Simulation summary

C$_{3}$H$_{3}$N$_{3}$S$_{3}$ [P-1] was studied in MGGAC, where its calculated smallest direct gap equals 2.601 eV. Experiment gives Ba2OTe (P4/nmm) a band gap of 2.93 eV (single crystal, optical absorption edge). Within DD-PBE0, Ba2OTe [P4/nmm] is found to have a calculated smallest direct gap of 2.919 eV. InGaAl5As7 [R3m] was studied in DD-r2SCANH, where its calculated smallest direct gap equals 1.709 eV. LaTlSeTe [P-6m2] (on the lattice of YTlSeTe) was studied in HSE06, where its calculated smallest direct gap equals 2.384 eV, its shear modulus (Hill average) equals 21.59 GPa, its Young's modulus (Hill average) equals 56.34 GPa, its elastic constant C11 equals 70.16 GPa, its elastic constant C12 equals 35.15 GPa and its elastic constant C13 equals 36.21 GPa. PbZn5S5Se [P3m1] (on the lattice of HgZn5S5Se) was studied in RS-DDH, where its calculated smallest direct gap equals 2.364 eV. Ga$_{2}$BiSbO$_{8}$ [Immm] was studied in HSE06, where its calculated smallest direct gap equals 1.559 eV. Within r2SCAN50, Cd$_{6}$STe$_{5}$ [P3m1] is found to have a calculated smallest direct gap of 3.469 eV. C$_{14}$H$_{14}$N$_{4}$O$_{6}$ [P-1] (at 0.5 GPa) was studied in DD-RSH-CAM, where its calculated smallest direct gap equals 6.019 eV. Within HSE06+D3(BJ), C$_{4}$H$_{4}$TlI$_{3}$N$_{2}$ [P-1] (+1.5% uniaxial strain along [010]) is found to have a calculated smallest direct gap of 2.990 eV. C$_{14}$H$_{10}$N$_{2}$ [P2$_{1}$/c] (at 1 GPa) was studied in SCC-DFTB+LJ (tight binding), where its calculated smallest direct gap equals 2.946 eV. Within DD-RSH-CAM, Cs$_{2}$MgBr$_{2}$Cl$_{2}$ [I4/mmm] is found to have a calculated smallest direct gap of 7.430 eV. C$_{5}$FeSe$_{5}$ [C2/c] (-1% biaxial strain in the (100) plane) was studied in HSE06, where its calculated smallest direct gap equals 2.438 eV and its hole mass (harmonic mean over directions) equals 1.092 m_e. Within HISS, PbSnS$_{2}$ [Amm2] (remark: doubtful: the k-points may have missed a band edge, or a crossing of bands) is found to have a calculated smallest direct gap of 1.913 eV. Within LDA (VWN), HgI [I4/mmm] (at 0.5 GPa) is found to have a calculated smallest direct gap of 1.833 eV. Experimentally, unstrained ZrTiO4 (alloy, Pbcn) has a band gap of 3.65 eV (diffuse reflectance at room temperature). ZrTiO$_{4}$ [P2/c] (-3% biaxial strain in the (010) plane) was studied in PBEsol, where its calculated smallest direct gap equals 3.447 eV. Within GW (G₀W₀@r2SCAN), Sr$_{2}$Pb$_{4}$O$_{4}$BrCl$_{3}$ [P1] (-3% biaxial strain in the (001) plane) is found to have a calculated smallest direct gap of 3.345 eV. pyrite-type PtN$_{2}$ (-0.8% biaxial strain in the (001) plane) was studied in HSE06, where its calculated smallest direct gap equals 2.980 eV, its energy relative to the unstrained cell equals 3.500 meV/atom and its mean in-plane stress, positive in tension equals -7.833 GPa. Pb$_{2}$CaB$_{6}$O$_{12}$ [R-3] (-1.5% biaxial strain in the (0001) plane) was studied in MS-PBEl, where its calculated smallest direct gap equals 4.633 eV. In experiments on C18H12N2O2 (P-1), the optical gap is 2.1 eV (film, UV-Vis absorption onset). C$_{18}$H$_{12}$N$_{2}$O$_{2}$ [P-1] was studied in HSE06+D3(BJ), where its calculated smallest direct gap equals 1.916 eV. Sc2CdGeO5 [P3m1] (on the lattice of Sc2ZnGeO5) was studied in rev-vdW-DF2, where its calculated smallest direct gap equals 2.133 eV. Within HSE06, Fe$_{4}$Si$_{3}$Ge$_{3}$ [C222] is found to have a calculated smallest direct gap of 0.756 eV. In the lab, unstrained CdGeAs2 (chalcopyrite, I-42d) shows a band gap of 0.55 eV. Within HSE06, chalcopyrite CdGeAs$_{2}$ (-3.6% biaxial strain in the (100) plane) is found to have a calculated smallest direct gap of 0.575 eV. Within revPBE0, Ba$_{5}$Se$_{4}$Te [I4/m] (on the lattice of Sr5Se4Te) is found to have a calculated smallest direct gap of 3.030 eV. Ga$_{3}$AlSb$_{4}$ [Amm2] was studied in r2SCAN, where its calculated smallest direct gap equals 0.533 eV. Within LC-ωPBE, CuZnHgBSe$_{4}$ [I-4] (+0.5% uniaxial strain along [100]) is found to have a calculated smallest direct gap of 5.797 eV. Within DD-r2SCANH, NaLaTi$_{2}$O$_{6}$ [R3] is found to have a calculated smallest direct gap of 4.131 eV. LiHfRhGe [F-43m] was studied in r2SCAN, where its calculated smallest direct gap equals 2.103 eV. Within LDA, hexagonal La2O2S [P-3m1] (-3% uniaxial strain along [1-100]) is found to have a calculated smallest direct gap of 3.220 eV. Within r2SCAN+D3(BJ), Al$_{3}$P$_{2}$As [P3m1] (at 4 GPa) is found to have a calculated smallest direct gap of 2.853 eV. Experiment gives unstrained BaTiO3 (Pm-3m) a band gap of 3.41 eV (thermal gap from high-temperature equilibrium conductivity (above 600 C), conductivity minimum vs PO2). cubic BaTiO3 [Pm-3m] (-2.4% biaxial strain in the (001) plane) was studied in GW (G₀W₀@PBE), where its calculated smallest direct gap equals 3.226 eV. LaCdPO [R-3m] was studied in HSE06, where its calculated smallest direct gap equals 2.219 eV and its hole mass (harmonic mean over directions) equals 0.430 m_e. SrPbW$_{2}$O$_{8}$ [I-4] was studied in PBEsol, where its calculated smallest direct gap equals 3.743 eV.